Computed values

formula, symmetry, case, functional, result, experimental value
FrAgGeF₆, P312, -, DFT (r2SCAN), lattice constant a 5.912 Å; c 6.126 Å, -
CaPtSn, P31m, "Sn-site As, 1 in 9", DFT (r2SCAN), "lattice constant a 7.387 Å; c 4.157 Å; ⟨d_NN⟩ (dopant site, 4-fold coordination) 2.777 Å; relative change in volume per atom -1.250 %", -
K₂SrThSe₄, P2/m, "Th-site Ce, 1 in 4", DFT (r2SCAN), "lattice constant a 7.653 Å; b 4.415 Å; c 8.008 Å; ⟨d_NN⟩ (dopant site, 6-fold coordination) 2.905 Å; relative change in volume per atom -0.423 %", -
MgScCu₂Ga₂, P3̄m1, -, DFT (r2SCAN), lattice constant a 4.258 Å; c 6.106 Å; mass density 5.816 g cm⁻³; average nearest-neighbour interatomic distance 2.602 Å; shortest interatomic distance d_min 2.459 Å, -
ordered In₀.₅Al₀.₅Se, Cc, -, DFT-PBEsol, lattice constant a 9.690 Å; b 8.684 Å; c 6.434 Å, -
ordered W₀.₂Mo₀.₈Rh, P4/mmm, -, DFT (r2SCAN), lattice constant a 2.730 Å; c 19.49 Å, -
ordered GaP₀.₃₇₅As₀.₅Sb₀.₁₂₅, Pm, -, DFT (r2SCAN), lattice constant a 6.920 Å; b 3.991 Å; c 13.23 Å, -
pyrochlore-type indium disilicate, -, -, DFT (r2SCAN), lattice constant a 9.442 Å, "a = 9.413 Å (powder, X-ray diffraction)"